First-principles data

## 3R-LaCuO₂
HSE results
theoretical VBM–CBM gap: 3.9 eV

## Al7 Bi4 Cr1 O18 (P2, #3)
HSE results
theoretical VBM–CBM gap: 3.7 eV

## Cu2 O3 Si1 (Cmc2₁, #36)
r²SCAN results
theoretical VBM–CBM gap: 1.6 eV

## Pb3GeO8 (Immm)
HSE results
theoretical VBM–CBM gap: 0.4 eV

## La1 O3 Tl1 (P2₁/m, #11)
G0W0 with spin-orbit coupling results
theoretical VBM–CBM gap: 3.0 eV

## antifluorite Li₂Te (Fm3̄m, #225)
HSE results
theoretical VBM–CBM gap: 3.2 eV

## Mg3 Nb2 O8 (Cmce, #64)
r2SCAN+rVV10 results
theoretical VBM–CBM gap: 5.0 eV

## ordered GeTe₀.₂₅S₀.₇₅ (P1̄, #2)
DD-r2SCANH with spin-orbit coupling results
theoretical VBM–CBM gap: 1.4 eV

## AgNb3O8 (Ibam)
HSE results
theoretical VBM–CBM gap: 3.0 eV

## Bi1 Ca1 O6 Sr1 Y1 (P1̄, #2)
DD-RSH-CAM with spin-orbit coupling results
theoretical VBM–CBM gap: 5.2 eV

## As1 K1 Sn1 (P6₃mc, #186)
HSE06+D3 results
theoretical VBM–CBM gap: 1.2 eV
observed: band gap 0.65 eV (powder, diffuse reflectance)

## Ba1 Nb2 O7 Rb2 (C2/m, #12)
HSE results
theoretical VBM–CBM gap: 3.1 eV

## Bi4GeTe7 (P-3m1)
HSE results
remark: without spin-orbit coupling
theoretical VBM–CBM gap: 0.9 eV
observed: band gap 0.21 eV (powder, temperature dependence of resistivity in the intrinsic region)

## TiGeO4 (Cmmm)
HSE results
theoretical VBM–CBM gap: 3.0 eV

## Bi6 Np1 O12 (R3̄, #148)
HSE results
theoretical VBM–CBM gap: 3.2 eV

## In2 S4 Te1 (I4/m, #87)
DD-r2SCANH with spin-orbit coupling results
theoretical VBM–CBM gap: 2.7 eV

## α-Li₃AlH₆
HSE results
theoretical VBM–CBM gap: 4.7 eV

## Cu1 In2 Y1 (I4/mmm, #139)
r2SCAN+rVV10 results
theoretical VBM–CBM gap: 0.0 eV

## Bi1 Ca1 F6 Na1 (P3, #143)
r²SCAN results
theoretical VBM–CBM gap: 5.6 eV

## CuTi2O2(PO4)2 (P21/c)
r2SCANh results
theoretical VBM–CBM gap: 3.0 eV

## chalcopyrite CuGaTe2 (I-42d)
HSE results
theoretical VBM–CBM gap: 1.4 eV
observed: band gap 1.18 eV (chalcopyrite)

## O7 Sn2 Zn3 (Cmc2₁, #36)
HSE results
theoretical VBM–CBM gap: 3.0 eV

## Ga2GeTe (I-42d)
HSE results
theoretical VBM–CBM gap: 1.1 eV

## In3AlO6 (R-3)
DD-RSH-CAM with spin-orbit coupling results
theoretical VBM–CBM gap: 4.5 eV